First-principles data

With DFT (PBEsol), we obtain for B1 Hf1 Rh3 (Pm-3m) a B_0 of 248 GPa. With r2SCAN meta-GGA, we obtain for Al3 Co4 Si1 (P4/mmm) (P = 2.5 GPa) a net magnetization of 0.2 μB/atom. Calculations on Al5 Co4 Ta1 (P4/mmm) with DFT (PBEsol) yield an electronic density of states near the Fermi level (within about 0.2 eV) of 0.481 states/eV per atom, a modulus of rigidity (Hill average) of 113.9 GPa, a VRH Young's modulus of 283.7 GPa, a C11 of 323.8 GPa, a C12 of 112.0 GPa and a C13 of 133.4 GPa. Calculations on Ac2 Li1 Os1 Se6 (Fm-3m) with SevenNet-0 (machine-learned potential) yield an atomic volume of 25 Å³ per atom. Calculations on C1 Cr1 Ga1 Zr1 (P3m1) with MACE-MPA-0 (machine-learned potential) yield an atomic volume of 14 Å³ per atom. Calculations on As2 F12 Zn1 (P-1) with HSE06+BSE yield an E_b^exc of the direct-exciton ground state of 2.589 eV, a lowest dipole-allowed exciton energy of 5.136 eV and a n(589 nm) with excitonic effects of 1.554. Calculations on Cu1 Ni2 Sn4 (R-3m) with MACE-MPA-0 (machine-learned potential) (remark: without LO-TO splitting) yield a highest phonon wavenumber at q = 0 (without LO–TO splitting) of 191 cm⁻¹. With PET-MAD-S 1.6 (machine-learned potential), we obtain for La2 P3 Pd2 Pt2 (I-4m2) a C44 of 35.24 GPa, a Poisson's ratio (Voigt–Reuss–Hill average) of 0.341, a polycrystalline P-wave velocity of 4.370 km s⁻¹, a polycrystalline shear wave velocity of 2.146 km s⁻¹ and a Θ_D (elastic) of 269.2 K. Calculations on Ir1 Mg1 Sn2 (Cmcm) (ε_[001] = +1.5%, uniaxial) with r2SCAN meta-GGA yield an atomic volume of 21 Å³ per atom. With PET-OMat-S (machine-learned potential), we obtain for Cd3Sn2S2Te3 (R3m) (remark: without LO-TO splitting) a highest phonon wavenumber at q = 0 (without LO–TO splitting) of 175 cm⁻¹. With PET-OMAD-S (machine-learned potential), we obtain for TaIr3Al2 (P4/mmm) a C44 of 137.2 GPa, a Poisson's ratio (Voigt–Reuss–Hill average) of 0.285, a polycrystalline P-wave velocity of 5.066 km s⁻¹, a polycrystalline shear wave velocity of 2.776 km s⁻¹ and a Θ_D (elastic) of 381.2 K. With HSE06 hybrid DFT, we obtain for magnesium aluminum oxide (R3m) (ε_[11-20] = -3.6%, uniaxial) a calculated bandgap energy of 6.6 eV. With optB88-vdW, we obtain for HgPbSTe (R3m) a ΔH_f of -0.2 eV atom⁻¹. Calculations on HfZrO2Se2 (Pmm2) (at 10 GPa) with vdW-DF-cx yield an atomic volume of 18 Å³ per atom. With PET-OMat-S (machine-learned potential), we obtain for Cu1 Ga1 Hg2 Se4 (Ama2) a polycrystalline shear wave velocity of 1.702 km s⁻¹ and a Θ_D (elastic) of 190.9 K. With PET-OMAD-S (machine-learned potential), we obtain for Ca1 In6 Pd1 (P4/mmm) a minimum optical phonon frequency ω_min at the Γ point (imaginary modes negative) of 33.90 cm⁻¹. With GAM, we obtain for Al2 In3 P5 (C2/m) ((001) in-plane biaxial strain of -2.4%) an electronic density of states near the Fermi level (within about 0.2 eV) of 0.384 states/eV per atom. Calculations on Ge5 Si3 (R3m) ((0001) biaxial strain, ε_∥ = +3%, ε_⊥ = 0) with evGW0@r2SCAN yield a calculated minimum vertical band gap of 0.724 eV. With PET-OMat-S (machine-learned potential), we obtain for LiAgAl2Sn2Se8 (Imm2) (+0.5% uniaxial strain along [001]) an atomic volume of 24 Å³ per atom. With PBEsol+SOC, we obtain for Fe3 Sn1 (Pm-3m) a net magnetization of 1.6 μB/atom. Measurements on Fe3 Sn1 (P63/mmc) find a saturation moment per atom of 1.7 μB (single crystal, 2 K, SQUID magnetometry). With DFT (PBEsol), we obtain for Rh1 Ta1 (Pmma) an atomic volume of 15 Å³ per atom. With HSE06 hybrid DFT, we obtain for FePd2Cu (I4/mmm) (spins up-up-down-down) a largest atomic spin magnetic moment of 3.620 μ_B and an energy relative to the FM-initialized state of 60.61 meV per Fe atom. With PET-MAD-S 1.6 (machine-learned potential), we obtain for C8 Si7 Sn1 (R3m) ((0001) in-plane biaxial strain of +2%) an E_strain of 13.79 meV per atom and a direction-averaged in-plane stress σ_ip (positive for tension) of 9.717 GPa. Calculations on IrAlF6 (R-3) with vdW-DF3-opt1 yield a ΔH_f of -2.5 eV atom⁻¹.